Simulation summary

When PtScY in P4/nmm is calculated with LDA, the E_f is -0.92 eV atom⁻¹. We ran r2SCAN+D3(BJ) on MoS₄Zr in Pm and found that its mean atomic volume is 19.8 A^3/atom. We ran r2SCAN+D3(BJ) on CaThI4Br2 in C2 and found that its ρ is 4.652 g/cm³, its average nearest-neighbor distance is 2.964 angstrom, its unit-cell parameter a is 7.548 angstrom, its lattice parameter b is 12.53 angstrom, its unit cell dimension c is 7.537 angstrom and its β angle of the conventional unit cell is 109.7 degrees. When MgZnO2 in R3m (at 2 GPa) is calculated with ωB97X, the computed VBM–CBM gap is 8.43 eV. As measured, Mg0.5Zn0.5O (alloy) has a band gap of 4.5 eV (film, metastable solid solution). When V3ZnCu in I4mm is calculated with PBEsol, the minimum optical phonon frequency ω_min at the Γ point (imaginary modes negative) is 137.1 cm⁻¹, the phonon-limited basal-plane resistivity at 300 K is 46.16 μΩ·cm, the ρ_c (phonon-limited, 300 K) is 50.11 μΩ·cm, the λ is 0.569 and the 300 K electron mean free path is 2.724 nm. We ran LDA on InMg₂N₄Sb in Pmn2₁ and found that its computed VBM–CBM gap is 1.19 eV. When Cd₂Hg₂SeTe₃ in P3m1 is calculated with BEEF-vdW, the E_f is -0.24 eV atom⁻¹. We ran PET-OMAD-S+D3(BJ) (machine-learned potential) on HgNa₂O₂ in I4/mmm (-1% strain applied along the [100] axis) and found that its mean atomic volume is 14.6 A^3/atom. In the lab, unstrained HgNa2O2 (I4/mmm) shows a volume of 15.58 Å³/atom (diffraction). We ran r2SCAN on InK₂O₄Sc in P2/m (remark: without LO-TO splitting) and found that its highest phonon wavenumber at q = 0 (without LO–TO splitting) is 523 cm⁻¹. We ran HSE06 on ordered Ga₀.₂₅Al₀.₇₅N in R3̄m (-2% biaxial strain parallel to (0001)) and found that its computed minimum direct band gap is 5.622 eV. In experiments on Ga0.25Al0.75N (alloy, wurtzite, P63mc), the band gap is 5.25 eV (film, 300 K, deep-UV photoluminescence). We ran SevenNet-0 (machine-learned potential) on Ba₃MgO in Pm3̄m (-2% biaxial strain parallel to (001)) (remark: without LO-TO splitting) and found that its highest phonon wavenumber at q = 0 (without LO–TO splitting) is 173 cm⁻¹. We ran optB88-vdW+U on RuWO5 in I4mm and found that its DOS within ~0.2 eV of E_F is 0.584 states/eV per atom, its spin polarization around the Fermi energy is -9.82 % and its largest local spin magnetic moment μ_spin is 0.594 μB.